With PBE0, we obtain for PrB6 (space group Pm-3m) an energy of formation of -0.5 eV per atom.
With r2SCANh, we obtain for L21 Co2TiSn a lattice constant a of 6.066 Å. In the lab, Co2TiSn (Fm-3m) shows a = 6.07 Å (L2_1 full Heusler).
Calculations on chromium(II) chloride (CrCl2) (space group #58) with HSEsol yield a volume of 23 Å³ per atom. In the lab, CrCl2 (Pnnm) shows a volume of 22.88 Å³/atom (diffraction).
Calculations on monoclinic ZrO2 (space group P21/c) with HSE yield an energy of formation of -3.6 eV per atom. Experimentally, it has a formation enthalpy of -1097.5 kJ/mol (α, 298 K).
With LC-ωPBE, we obtain for lanthanum copper oxysulfide (LaCuOS) (space group #129) (on the r2SCAN structure) a calculated least direct gap of 7.71 eV. Measurements on LaCuOS (P4/nmm) find a band gap of 3.1 eV.
Calculations on distorted rutile molybdenum dioxide with GGA-PBE yield a lattice constant a of 5.582 Å and a cell angle β of 120.23 degrees. In experiments on it, a = 4.86, c = 2.79 Å (distorted rutile, rutile-type subcell of distorted structure, on the paper's own axes).
Calculations on AlB2-type tantalum diboride with revTPSS yield a longitudinal speed of sound of 7.01 km/s, a transverse speed of sound of 4.16 km/s and a Debye temperature of 657 K. Experiment gives it a Debye temperature of 452 K (calorimetric, low temperature, acoustic modes only convention, low-temperature heat capacity).
With optB86b-vdW, we obtain for lithium nickel phosphate (LiNiPO4) (space group #62) an energy of formation of -2.0 eV per atom.